DFT results

DFT (LDA) gives the (11-20) surface plane of Rb4CsI5 (R-3m) (slab thickness = 10.4 Å) (remark: doubtful: it includes the strain energy of another functional's geometry) a surface formation energy of 0.2 J/m². hybrid DFT (HSE06) predicts that BiPdCa (F-43m) has a N(E) within ~0.2 eV of EF of 0.575 states/eV per atom and an average Fermi velocity of 6.001 10⁵ m/s. N12 predicts that a (100)-oriented film of Mo6WTa2 (thickness t ≈ 12 Å (ordered-cell indices)) has a work function of 3.6 eV. DFT (r2SCAN) gives Sn2Gd2O7 (Fd-3m) a calculated largest spacing between adjacent energy levels near the Fermi level of 3.543 eV and a calculated electronic gap between occupied and empty levels of 3.543 eV. Measurements on it find a band gap of 4.9 eV (experimental value quoted from Pei et al.). DFT (r2SCAN) gives neutral interstitial Sc (Sc(i)) in Mn2Sc2CSi2 (I4/mmm) (supercell of 35 atoms) (remark: doubtful) a N(E) within ~0.4 eV of EF of 0.631 states/eV per atom, a total magnetization of the cell of 9.984 μ_B and a maximum atom-resolved spin moment of 1.156 μ_B. MVS gives Sb replacing Te (SbTe) in Hf2Se3Te (C2/m) (1 of 4 replaced) a N(E) within ~0.4 eV of EF of 0.128 states/eV per atom. DFT (PBEsol) predicts that Ga2Au2HfBa (P-6m2) (remark: without LO-TO splitting) has a highest phonon wavenumber at q = 0 (without LO–TO splitting) of 202 cm-1. DFT (LDA) gives the (110) surface plane of CoFeSb4 (P2/m) (slab thickness = 5.6 Å) (remark: doubtful: it includes the strain energy of another functional's geometry) a surface formation energy of 0.8 J/m². DFT (LDA) predicts that In2ZnZr3 (P4/mmm) has a N(E) within ~0.2 eV of EF of 0.743 states/eV per atom. DFT (PBEsol) gives Mg8ScPt6 (R-3) (remark: without LO-TO splitting) a highest phonon wavenumber at q = 0 (without LO–TO splitting) of 317 cm-1. PET-OMAD-S (machine-learned potential) predicts that Pt3Pd5W (Imm2) has a shear sound speed (polycrystalline) of 2.233 km s⁻¹ and an elastic Debye temperature θD of 304.9 K. DFT (PBEsol) gives AgPtSc (P4/nmm) a min. optical phonon freq. at Γ (imag. as negative) of 57.45 cm-1.